formula	symmetry	case	theory	remark	E<sub>vac</sub> − E<sub>VBM</sub> [eV]	measured
orthorhombic GeS	-	ultrathin sheet, number of layers: 4	GGA-PBE	-	4.73	GeS (orthorhombic layered, Pnma): ionisation energy = 5.74 eV (XPS)
WSSe	P-3m1	sheet, 2 layers	HSE06@PBE	-	4.68	-
3C-CSi(110)	F-43m	d<sub>slab</sub> = 9.2 Å, hydrogen termination	HSE06	-	5.75	-
CaF2	Fm-3m	(111) surface, 9.4 Å film	GGA-PBEsol	-	8.10	CaF2 (Fm-3m): ionisation energy = 11.96 eV (printed as work function, Fermi energy plus half the gap)
GeSb2S2Te2	R3m	sheet, 1 layer	LDA	doubtful	4.54	-
rock-salt AlN(110)	-	slab thickness = 7.2 Å	SCAN	-	4.68	AlN (P63mc): ionisation energy = 9.5 eV (air-exposed epitaxial film, unchanged after sputter and anneal, synchrotron ARUPS)
ordered Ga<sub>0.8</sub>Al<sub>0.2</sub>Sb(100)	Imm2	slab thickness = 8.7 Å	PBEsol+D3	-	4.65	-
MgHg4S5	I-4m2	(100) surface, 8.3 Å film	PBE+D3	-	5.51	-